crystal  space group  case  method  remark  result  experiment
TiSn3SSe7  Pm, monoclinic  Te atom occupying a Se lattice site (Te(Se)) (site 3 of 7), substituted fraction x = 1/14  PET-OMat-S+D3(BJ) (machine-learned potential)  -  substitution energy 0.53 eV  -
Y3Pd  Pnma, orthorhombic  (100) surface, 7.0 Å thick  HSE06 hybrid DFT  -  calculated band gap 0.00 eV  bulk Y3Pd (Pnma): band gap = 0 eV (metallic, no gap)
YSi2  P6/mmm, hexagonal  As atom occupying a Si lattice site (As(Si)), x_As = 12.5%  r2SCAN meta-GGA  -  electronic density of states near the Fermi level (within about 0.4 eV) 0.459 states/eV per atom  -
VAlO3  P21/m, monoclinic  (001) surface, 14.0 Å thick  HSE06 hybrid DFT  not the ground state  ionization energy 7.23 eV  -
NbN  P-62m  -  r2SCAN meta-GGA  -  unit-cell edge length a 5.226 Å; c-axis lattice parameter 2.908 Å  -
face-centered cubic Au  -  -  WC  -  electronic density of states near the Fermi level (within about 0.4 eV) 0.290 states/eV per atom  -
Y2ScAs2  P4/mbm, tetragonal  Sb atom occupying an As lattice site (Sb(As)), substituted fraction x = 1/12  r2SCAN meta-GGA  -  electronic density of states near the Fermi level (within about 0.4 eV) 0.685 states/eV per atom  -
V2ZnHg3Ga2  Fmmm  -  r2SCAN meta-GGA  -  bulk modulus 118 GPa  -
FePd2Au  P4/mmm  neutral Fe vacancy, 32-atom cell, from the pure elements  DFT (PBEsol)  -  formation energy 1.45 eV  -
Sn2As2Te5  P-3m1, trigonal  P atom occupying an As lattice site (P(As)), x_P = 12.5%  r2SCAN+rVV10  -  unit-cell edge length a 4.219 Å; c-axis lattice parameter 17.28 Å; average distance from the dopant site to its 6 nearest neighbors 2.900 Å; relative change in mean atomic volume -0.103 %  -
VNbO4  Pmma  -  HISS  doubtful  calculated widest gap in the density of states around E_F 2.644 eV  -
MnPt3Sb8  R-3, rhombohedral  -  MACE-MPA-0 (machine-learned potential)  not the ground state  volume per atom 23.1 A^3/atom  -
Ir3Pt  C2/m  -  r2SCAN meta-GGA  -  electronic density of states near the Fermi level (within about 0.4 eV) 1.041 states/eV per atom  -
Y5HfN6  C2/m, monoclinic  -  PET-OMAD-S (machine-learned potential)  -  VRH shear modulus G 137.4 GPa; VRH Young's modulus 333.2 GPa; Poisson's ratio from the Hill-averaged bulk and shear moduli 0.213; longitudinal wave speed c_L in a polycrystal 7.240 km/s; v_t (polycrystal) 4.374 km/s; Debye temperature (elastic) 602.8 K  -
NaBeP  P-6m2, hexagonal  (11-20) surface, 14.6 Å thick  HSE12s  -  calculated E_g (direct) 1.777 eV  -
Ca2BeN2  I4/mmm, tetragonal  -  DFT (PBEsol)  -  volume per atom 14.2 A^3/atom  -
K2Sn3Te5  C2/m, monoclinic  (100) surface, 6.8 Å thick  BEEF-vdW  -  ionization energy 3.87 eV  -
AuSn  Pnma, orthorhombic  (001) surface, 8.3 Å thick  r2SCAN meta-GGA  -  surface energy 0.49 J m⁻²  -
PtNiSi  P4/nmm, tetragonal  Ge atom occupying a Si lattice site (Ge(Si)), substituted fraction x = 1/8  BEEF-vdW  -  substitution energy 0.81 eV  -
Al2B2P3Sb  R3m  (11-20) surface, 9.1 Å film  HLE17  -  electron affinity (EA) 5.16 eV  -
Sr6TeS4Se  C2/m  -  DFT-LDA  doubtful: it includes the strain energy of another functional's geometry  formation energy -2.29 eV atom⁻¹  -
ZrFe4P2  P42/mnm, tetragonal  neutral vacancy on the P sublattice (V(P)), 28-atom supercell, referenced to the pure elements  DFT (PBEsol)  -  formation energy 4.25 eV  -
MnO2  Pnnm, orthorhombic  neutral vacancy on the O sublattice (V(O)), in the oxygen-rich limit, using a cell of 24 atoms  DFT (PBEsol)  -  formation energy 3.07 eV  -
V3AlC2  P63/mmc, hexagonal  B atom occupying a C lattice site (B(C)), substituted fraction x = 1/16  SOGGA  -  electronic density of states near the Fermi level (within about 0.4 eV) 0.476 states/eV per atom  -
UFe2Si2  I4/mmm, tetragonal  -  SOGGA  -  magnetic moment 0.05 μB/atom  -
Pd2AsTe  P-6m2, hexagonal  (11-20) surface, 9.9 Å thick  optB86b-vdW  doubtful: it includes the strain energy of another functional's geometry  surface energy 0.80 J m⁻²  -
BaAu2P4  Fddd, orthorhombic  (100) surface, 4.9 Å thick  DFT (PBEsol)  -  ionization energy 3.84 eV  -
HPbSeBr  C2/m, monoclinic  neutral vacancy on the Pb sublattice (V(Pb)), 24-atom simulation cell  rVV10  -  calculated widest gap in the density of states around E_F 1.522 eV; calculated E_LUMO − E_HOMO 1.522 eV  -
KScSe2  -  (11-20) film, around 14 Å in thickness, indices relative to the ordered structure's axes, outermost K exchanged for Cs  HSE12  -  electron affinity (EA) 1.53 eV  -
MnSnSb2O8  Cmmm, orthorhombic  -  r2SCAN meta-GGA  not the ground state  electronic density of states near the Fermi level (within about 0.4 eV) 0.155 states/eV per atom; spin polarization near the Fermi level 89.27 %; maximum local spin moment 4.235 μ_B  -
Cs2TcBr4I2  I4/mmm, tetragonal  -  r2SCAN+SOC  doubtful: it includes the strain energy of another functional's geometry  formation energy -1.21 eV atom⁻¹  -
In4Ga2As3Sb3  P3m1  neutral Sb interstitial, 36-atom cell  r2SCAN meta-GGA  -  calculated E_LUMO − E_HOMO 0.000 eV  -